{"formula": "Ru5GeSi2", "sg": "P2/m", "xc": "PBE", "heat of formation [eV/atom]": -0.33}
{"formula": "Ag6InSn", "sg": "P4/mmm", "xc": "PBEsol", "heat of formation [eV/atom]": -0.05}
{"formula": "MnFeAlAs", "sg": "P21", "xc": "PET-OMat-S (machine-learned potential)", "heat of formation [eV/atom]": -0.21}
{"formula": "GeBi2Ga2Se7", "sg": "P-3m1", "xc": "PBE", "remark": "doubtful: it includes the strain energy of another functional's geometry", "heat of formation [eV/atom]": -0.34}
{"formula": "GaAl2P3", "sg": "Cmc21", "case": "Cmc21 ordering, 33% unlike pairs", "xc": "PBE", "heat of formation [eV/atom]": -0.56}
{"formula": "AlBN2", "sg": "Pmm2", "xc": "LDA", "remark": "doubtful: it includes the strain energy of another functional's geometry", "heat of formation [eV/atom]": -1.12}
{"formula": "VB2 (vanadium diboride)", "sg": "P63/mmc", "experiment": "VB2 (P6/mmm): formation enthalpy -212.1 kJ/mol (298 K, solute-solvent drop calorimetry)", "xc": "PBE", "heat of formation [eV/atom]": -0.64}
{"formula": "L12 Ni3Pt", "sg": "Pm-3m", "xc": "r²SCAN", "remark": "doubtful: it includes the strain energy of another functional's geometry", "heat of formation [eV/atom]": -0.09}